Computed values

| Crystal | Space group | System | Functional | Remark | Result | measured |
|---|---|---|---|---|---|---|
| AuAg3 | I4/mmm | -1% equibiaxial strain in (001) | HSE06 | - | calculated band gap 0.0 eV | - |
| Ta2NbB4 | Immm | in the Ta2VB4 lattice | PBEsol | - | calculated band gap 0.0 eV | - |
| WPt3Zn2 | P4/mmm | - | PBEsol | - | elastic constant C33 304.6 GPa; elastic constant C44 96.59 GPa; Poisson's ratio (Hill average) 0.312; longitudinal speed of sound in a polycrystal 4.549 km/s; transverse speed of sound in a polycrystal 2.379 km/s; elastic Debye temperature 325.8 K | - |
| K3Rh3TeSe5 | Cm | - | PET-OMat-S (machine-learned potential) | - | volume 24 Å³/atom | - |
| Cd2HgSTe2 | P3m1 | - | PBEsol | - | lowest optical phonon at the zone centre (negative if imaginary) 21.13 cm⁻¹; mean lattice thermal conductivity at 300 K 1.640 W/(m K); lattice thermal conductivity along the c axis at 300 K 1.491 W/(m K) | - |
| rutile SnO2 | - | - | AM05 | without LO-TO splitting | highest zone-center phonon frequency 729 cm-1 | highest zone-centre phonon = 779.5 cm⁻¹ (rutile, powder, 80 K, Raman spectroscopy) |
| Li3EuBi2S6 | C2/m | - | r2SCAN | - | lowest optical phonon at the zone centre (negative if imaginary) -166.4 cm⁻¹ | - |
| TiSiO4 | I41md | - | HSE06 | - | mean electron effective mass 2.04 m_e | - |
| SnSiO4 | I-4 | - | HSE06 | - | calculated smallest direct gap 5.433 eV | - |
| In3Ga5Se5S3 | P3m1 | +0.75% equibiaxial strain in (0001) | rVV10 | without LO-TO splitting | highest zone-center phonon frequency 289 cm-1 | - |
| Hg5SSe4 | R3m | - | PET-OMAD-S (machine-learned potential) | - | lowest optical phonon at the zone centre (negative if imaginary) 15.94 cm⁻¹ | - |
| Ba4SiGeO8 | Pmn21 | - | r2SCAN | - | mean electron effective mass 0.48 m_e | - |